Calculated properties

* hexagonal Al2SeS [P-6m2]: PBE+D4 bulk modulus K 35 GPa
* monoclinic In4P3As [Cm]: SevenNet-0 (machine-learned potential) bulk modulus K 54 GPa
* orthorhombic BiNbO4 [Cmmm]: DFT-PBEsol bulk modulus K 164 GPa
* orthorhombic MoWO5 [Amm2]: SevenNet-0 (machine-learned potential) bulk modulus K 162 GPa
* cubic Au [Fm-3m]: DFT-PBE bulk modulus K 140 GPa; vs measured: bulk modulus 180 GPa (fcc)
* monoclinic K3Na3Au6As4 [Cm]: PET-OMat-S (machine-learned potential) bulk modulus K 22 GPa
* orthorhombic Ti3Pt2CuAl6 [Imm2]: PET-OMAD-S (machine-learned potential) bulk modulus K 128 GPa
* orthorhombic CsPbClI2 [Pmmm]: DFT-PBEsol bulk modulus K 18 GPa
* orthorhombic Cu5AuSn2 [Amm2]: PET-OMat-S (machine-learned potential) bulk modulus K 101 GPa
* monoclinic BaCaSi4 [P2/m]: PET-OMAD-S (machine-learned potential) bulk modulus K 57 GPa
* tetragonal ZrCuPb2 [P4/nmm]: DFT-PBE bulk modulus K 77 GPa
* In4P2AsN [R3m]: SevenNet-l3i5 (machine-learned potential) bulk modulus K 61 GPa
* tetragonal Ti2HfC3 [I4/mmm]: MACE-MPA-0 (machine-learned potential) bulk modulus K 244 GPa
* rhombohedral Mg2AsBr [R3m]: PBE+D3(BJ) bulk modulus K 30 GPa
* CaTiMoO6 [P312]: PET-MAD-S 1.6 (machine-learned potential) bulk modulus K 110 GPa
* zinc-blende CdTe: SevenNet-l3i5 (machine-learned potential) bulk modulus K 36 GPa; vs measured: bulk modulus 42 GPa (zincblende, powder, high-pressure XRD)
* trigonal MgCd2ZnSe4 [P3m1]: SevenNet-0+D3(BJ) (machine-learned potential) bulk modulus K 50 GPa
* trigonal PbSi2 [P3m1]: PET-OMat-S (machine-learned potential) bulk modulus K 49 GPa
* TaNbP2 [Imm2]: SevenNet-0 (machine-learned potential) bulk modulus K 193 GPa
* rhombohedral Ga4AlAs5 [R3m]: GFN1-xTB (tight binding) bulk modulus K 56 GPa
* rock-salt GaN, at 10 GPa: GFN1-xTB (tight binding) bulk modulus K 156 GPa; vs measured: GaN (NaCl type, Fm-3m): bulk modulus 208 GPa (bulk material, high-pressure phase, high-pressure X-ray diffraction)
* trigonal Ge2SSe3 [P3m1]: PBE+D3(BJ) bulk modulus K 38 GPa
* rhombohedral LiCuIBr [R3m]: PET-MAD-S 1.6 (machine-learned potential) bulk modulus K 29 GPa